Computed values

According to MACE-MPA-0+D3(BJ) (machine-learned potential), Li$_2$TeI$_3$Br$_3$ in Cm, No. 8 has a cell volume per atom of 31.2 A^3/atom.
Experimentally, unstrained HfB2 (P6/mmm) has a volume of 9.90 Å³/atom (diffraction). According to r2SCAN, AlB2-type HfB$_2$ (-1% uniaxial strain parallel to [1-100]) has a cell volume per atom of 9.8 A^3/atom.
According to r2SCAN+D3(BJ), HgSbP in Cm (-0.8% uniaxial strain along [010]) has a cell volume per atom of 28.1 A^3/atom.
At the r2SCAN level, SnY in Cmcm, No. 63 shows a cell volume per atom of 27.5 A^3/atom.
According to rVV10, IBr$_3$ in P-1, No. 2 (under an applied pressure of 3 GPa) has a cell volume per atom of 30.4 A^3/atom.
Experimentally, unstrained EuC2 (C2/c) has a volume of 18.70 Å³/atom (298 K, diffraction). According to r2SCAN, EuC$_2$ in I4/mmm, No. 139 (+3% (001) biaxial strain) has a cell volume per atom of 17.7 A^3/atom.
At the PBEsol level, TiMg$_6$O$_8$ in Fm-3m, No. 225 shows a cell volume per atom of 10.0 A^3/atom.
At the MACE-MPA-0 (machine-learned potential) level, Pt$_2$Nb$_3$V$_3$ in Pmm2, No. 25 shows a cell volume per atom of 15.9 A^3/atom.
At the optB86b-vdW level, Co$_3$TaTi$_4$ in P4/mmm, No. 123 (+1.6% uniaxial strain parallel to [110]) shows a cell volume per atom of 14.0 A^3/atom.
At the PET-OMat-S (machine-learned potential) level, ordered Ta$_{0.5}$Nb$_{0.5}$CoSi in P-4m2, No. 115 shows a cell volume per atom of 14.9 A^3/atom.
At the r2SCAN+SOC level, Cd2SiS4 in I-42m shows a cell volume per atom of 24.8 A^3/atom.
According to HSE06, PdK$_2$O$_2$ in Cmc2$_1$, No. 36 has a cell volume per atom of 16.6 A^3/atom.
According to AM05+U, HgRa$_2$SeO$_6$ in Fm-3m, No. 225 has a cell volume per atom of 14.7 A^3/atom.
According to HSE06+D3(BJ), ReMoSSe3 in P3m1 has a cell volume per atom of 17.9 A^3/atom.
At the LDA level, ordered Zn$_{0.5}$Cd$_{0.5}$SnP$_{1.5}$Sb$_{0.5}$ in P1, No. 1 shows a cell volume per atom of 24.9 A^3/atom.
According to PBEsol, YAsO$_2$S in P3m1, No. 156 has a cell volume per atom of 15.0 A^3/atom.
At the MACE-MPA-0 (machine-learned potential) level, Sn$_3$C$_3$Si$_2$ in P3m1, No. 156 shows a cell volume per atom of 17.2 A^3/atom.
According to r2SCAN, Mg3Zn2Se5 in I-4m2 (+3% uniaxial strain along [110]) has a cell volume per atom of 25.0 A^3/atom.
According to AM05, Al$_4$Ag in R-3m, No. 166 has a cell volume per atom of 16.1 A^3/atom.
According to PET-OMAD-S+D3(BJ) (machine-learned potential), Hg$_6$MgSe$_5$Te$_2$ in R3m, No. 160 has a cell volume per atom of 29.1 A^3/atom.
According to r2SCAN, YCa$_2$Se$_3$ in C2/m, No. 12 has a cell volume per atom of 25.1 A^3/atom.
According to BEEF-vdW, GaLi$_3$Ca$_2$ in Cm, No. 8 has a cell volume per atom of 25.0 A^3/atom.
According to PBEsol, Ca4Fe in Pm-3m has a cell volume per atom of 33.9 A^3/atom.
According to PBEsol, ZnPdYLa in F-43m, No. 216 has a cell volume per atom of 23.0 A^3/atom.